Simulation summary

cubic NaSrSb (#216); TM; electron effective mass: 0.63 m₀
pyroxene-type BiGaO3, -2.4% uniaxial strain along [001]; r2SCAN meta-GGA; static dielectric constant ε_0: 26.0
triclinic PdPtSn2S8 (#2), +3.6% biaxial strain in the (100) plane, other dimensions held; r2SCAN+D3(BJ) (remark: without LO-TO splitting); highest optical phonon frequency at Γ: 328 cm-1
trigonal CuPdAu7 (#149); EAM (force field); volume per atom: 16.2 A^3/atom
cubic Rb3RhH6 (#225), -2.4% uniaxial strain along [110]; r2SCAN meta-GGA; ρ_calc: 3.732 g/cm^3; average nearest-neighbor distance ⟨d_NN⟩: 2.038 Å; shortest bond length from H to its first coordination sphere: 1.662 Å; maximum distance from H to its first-shell neighbors: 1.666 Å; ⟨ε_⊥⟩: 0.681 %
B2 CoFe (Pm-3m); DFT-LDA (remark: without LO-TO splitting); highest optical phonon frequency at Γ: 236 cm-1
orthorhombic MgSc2O4 (#63); AM05; electron effective mass: 1.12 m₀
trigonal Mg2SeBr2 (#164); r2SCAN+D4; electron effective mass: 0.42 m₀
hexagonal TaAu3 (#187); r2SCAN meta-GGA; volume per atom: 17.6 A^3/atom
orthorhombic NaGeNO (#59); DFT (PBEsol); volume per atom: 10.3 A^3/atom
paramontroseite vanadium dioxide, +2% biaxial strain in the (001) plane; DFT (PBEsol) (remark: without LO-TO splitting); highest optical phonon frequency at Γ: 635 cm-1; vs expt.: unstrained VO2 (low-temperature phase, P21/c): highest zone-centre phonon = 710 cm⁻¹ (infrared-active, E perpendicular to a_m, infrared spectroscopy)
trigonal TiV2SiC4 (#156), on the lattice of TiMo2SiC4; DFT (PBEsol); lowest zone-centre optic mode frequency (negative when imaginary): 124.9 cm-1
ZrMoN2 (Pmmn); DFT-LDA; mean density of states in a window of roughly ±0.2 eV centred on E_F: 0.542 states/eV per atom
tetragonal Ti2Ni (#139), -1.2% biaxial strain in the (001) plane; r2SCAN+rVV10; volume per atom: 14.2 A^3/atom; vs expt.: unstrained Ti2Ni (Fd-3m): volume = 15.11 Å³/atom (diffraction)
half-Heusler yttrium platinum antimonide; r2SCAN meta-GGA; cell length a: 6.585 Å; ρ_calc: 9.437 g/cm^3; average nearest-neighbor distance ⟨d_NN⟩: 2.852 Å; mean bond length at the Y site for 4-fold coordination: 2.852 Å; vs expt.: a = 6.532 Å (powder)
orthorhombic Cd2MgSeTe2 (#44); DFT (PBEsol); volume per atom: 31.6 A^3/atom
tetragonal Li5PS (#123); PET-MAD-S 1.6+D3(BJ) (machine-learned potential); volume per atom: 13.7 A^3/atom
orthorhombic nickel monosilicide (#59), +3% shear strain between [010] and [100]; DFT (PBEsol) (remark: without LO-TO splitting); highest optical phonon frequency at Γ: 418 cm-1; vs expt.: NiSi (Pnma): highest zone-centre phonon = 398 cm⁻¹ (film, Raman scattering at room temperature)
trigonal Sr3SSe2 (#164), -0.5% uniaxial strain along [1-100]; HSE06 hybrid DFT; calculated E_gap: 3.11 eV
tetragonal MgNiO2 (#141); OFR2 (remark: not the ground state; doubtful: it includes the strain energy of another functional's geometry); formation energy per atom: -1.81 eV/atom
tetragonal ordered Ba0.25Sr0.75S (#123); SevenNet-l3i5 (machine-learned potential); compression modulus: 45 GPa
trigonal Ga3Al2BAs6 (#156), -0.8% biaxial strain in the (0001) plane; HSE06 hybrid DFT; lowest zone-centre optic mode frequency (negative when imaginary): 43.29 cm-1
TaVAl (Imma); SevenNet-0 (machine-learned potential) (remark: doubtful: it relaxed to a cell whose proportions differ from the given one's by over 8%); volume per atom: 15.6 A^3/atom
Ir2Ni (P-3m1); DFT-LDA; mean density of states in a window of roughly ±0.2 eV centred on E_F: 1.326 states/eV per atom; average Fermi velocity: 3.862 10⁵ m/s; largest atomic spin magnetic moment: 0.000 μB